1. zinc-blende BAs: WC computed energy gap 1.10 eV; vs experiment: band gap = 1.82 eV (cubic (zinc blende), single crystal, 300 K, UV-visible absorption)
2. EuPd<sub>2</sub>Bi<sub>2</sub> (P4/nmm, tetragonal): PBE+U cell volume per atom 26.0 Å³/atom
3. ZrWTi<sub>2</sub>N<sub>4</sub> (P-3m1, trigonal), +4.5% shear strain between [1-100] and [11-20]: DFT-PBEsol density of states N(E) averaged over approximately E<sub>F</sub> ± 0.2 eV 0.549 states/eV per atom, strain energy E<sub>s</sub> 10.86 meV/atom, shear stress component 7.581 GPa
4. Fe6SnPb2Si3 (P3m1), on the lattice of Fe6SnGe2Si3: DFT-PBEsol net magnetization 0.52 μB/atom
5. Pd<sub>3</sub>As (I-4, tetragonal): DFT (LDA) E<sub>form</sub> -0.37 eV atom⁻¹
6. ordered Bi<sub>2</sub>Se<sub>0.5</sub>S<sub>2.5</sub> (P2<sub>1</sub>/m, monoclinic): DFT-r2SCAN direction-averaged optical dielectric constant 13.47, mean long-wavelength refractive index 3.670
7. Ga<sub>3</sub>AlIn<sub>2</sub>N<sub>6</sub> (P31m, trigonal): PW91 directionally averaged hole effective mass (harmonic mean) 0.393 m_0
8. alpha-NiS (P63/mmc): DFT (LDA) (remark: without LO-TO splitting) highest optical phonon frequency at Γ 311 cm^-1; vs experiment: NiS (R3m): highest zone-centre phonon = 370 cm⁻¹ (Raman)
9. NbReS<sub>4</sub>, two-dimensional crystal, +1.2% biaxial strain in its plane: DFT-PBEsol directionally averaged hole effective mass (harmonic mean) 2.088 m_0, strain energy E<sub>s</sub> 3.940 meV/atom, mean in-plane 2D stress (positive = tensile) 1.925 N/m
10. ordered Mg<sub>0.75</sub>Cd<sub>0.25</sub>O (Pm-3m, cubic), +2% biaxial strain in the (001) plane: DFT-PBEsol CBM effective mass 0.24 m_0
11. ordered Ta<sub>0.5</sub>Nb<sub>0.5</sub>P (Imm2, orthorhombic): DFT-PBEsol bulk elastic modulus 212 GPa
12. WSeTe, two-dimensional crystal, +3% biaxial strain in its plane: DFT-PBE (remark: doubtful) EA 3.67 eV
13. ordered InSb<sub>0.75</sub>P<sub>0.25</sub> (P-43m, cubic): DFT-r2SCAN (remark: doubtful: the gap is so narrow that the bands may be crossed or inverted) computed lowest direct bandgap 0.042 eV
14. Ca<sub>5</sub>Cr<sub>2</sub>Sb<sub>6</sub> (Pbam, orthorhombic): DFT-PBE cell volume per atom 29.3 Å³/atom
15. ordered In<sub>0.5</sub>Al<sub>0.5</sub>As<sub>0.5</sub>Sb<sub>0.25</sub>P<sub>0.25</sub> (P1, triclinic): DFT-PBE cell volume per atom 27.2 Å³/atom
16. ZrSnSi<sub>8</sub>C<sub>10</sub> (R3m, rhombohedral): GFN1-xTB (tight binding) cell volume per atom 12.0 Å³/atom
17. Cu<sub>3</sub>NiAl<sub>4</sub> (R3, rhombohedral): DFT-PBE cell volume per atom 13.4 Å³/atom
18. ordered Sb<sub>0.5</sub>P<sub>1.5</sub>In (P-6m2, hexagonal): PET-OMAD-S (machine-learned potential) (remark: without LO-TO splitting) highest optical phonon frequency at Γ 250 cm^-1
19. Ag5NiSn2 (Pm), +3.6% biaxial strain in the (100) plane: DFT-PBEsol cell volume per atom 17.7 Å³/atom
20. CsNaNiO<sub>2</sub> (C2/m, monoclinic): PBE+U a-axis length 12.28 Å, lattice parameter b 3.481 Å, c-axis lattice parameter 9.274 Å, lattice angle β of the conventional cell 110.8 degrees
21. MnFePdNi<sub>5</sub> (P4/mmm, tetragonal): DFT-PBEsol (remark: doubtful) E<sub>form</sub> 0.07 eV atom⁻¹
22. ordered Zr<sub>0.5</sub>Ti<sub>0.5</sub>O<sub>2</sub> (Cmmm, orthorhombic), +2.25% shear strain between [100] and [001]: DFT-r2SCAN computed lowest direct bandgap 2.601 eV; vs experiment: unstrained Zr0.5Ti0.5O2 (alloy, Pbcn): band gap = 3.65 eV (diffuse reflectance at room temperature)
23. CuSbOSe (R3m, rhombohedral), at 4 GPa: DFT-PBEsol a-axis length 3.901 Å, c-axis lattice parameter 15.69 Å, ρ<sub>calc</sub> 6.753 g/cm^3, nearest-neighbor distance averaged over all atoms 2.232 Å, shortest center-to-vertex distance in the Sb coordination polyhedron 2.253 Å, maximum distance from Sb to its first-shell neighbors 2.253 Å
24. Nb<sub>3</sub>Co<sub>3</sub>Ge<sub>2</sub>Si (P-62m, hexagonal): PET-OMat-S (machine-learned potential) lowest zone-centre optic mode frequency (negative when imaginary) 68.07 cm^-1